Calculated properties

formula, space group, system, theory, remark, result, expt.
alpha-Si3N4, -, "substitutional S impurity at the N site (site 3 of 4), sublattice concentration 1/16", SCAN, doubtful: it includes the strain energy of another functional's geometry, substitution energy 5.42 eV, -
seifertite (SiO2), Pbcn, "neutral O vacancy, 24-atom cell, Si-rich", AM05, doubtful: it includes the strain energy of another functional's geometry, defect formation energy 2.42 eV, -
CuPt-ordered Ga2AsSb, R3m, "substitutional P impurity at the As site, sublattice concentration 1/7", DFT (PBEsol), -, lattice constant a 4.156 Å; lattice constant c 20.39 Å; mean distance from the doped site to its 4 nearest neighbours 2.423 Å; change in volume per atom -0.883 %, -
WS2, P6_3/mmc, "sheet, number of layers: 1", r2SCAN meta-GGA, -, ionization energy 5.90 eV, "WS2 (R3m): ionisation energy = 5.74 eV (film, 1 layer)"
HfSiO4, I-4m2, "(100)-oriented surface, 3.7 Å thick film", SevenNet-0+D3(BJ) (machine-learned potential), -, surface energy 0.84 J/m2, -
PbSnSe2, P4/nmm, "(100)-oriented surface, 8.7 Å thick film", DFT (PBE), -, calculated smallest direct gap 0.887 eV, -
GaS, -, "substitutional I impurity at the S site in a sheet, sublattice concentration 1/18", DFT (PBE), "doubtful: the moment doesn't fit the electron count, so bands are partly filled on this k-mesh", net spin moment of the cell 0.500 μB; largest spin moment on one atom 0.012 μB, -
rhombohedral Bi, R-3m, "Sn substituting for Bi, 6.25% Sn", DFT (PBE), -, lattice constant a 4.552 Å; lattice constant c 12.16 Å; mean distance from the doped site to its 3 nearest neighbours 3.060 Å; change in volume per atom -1.247 %, -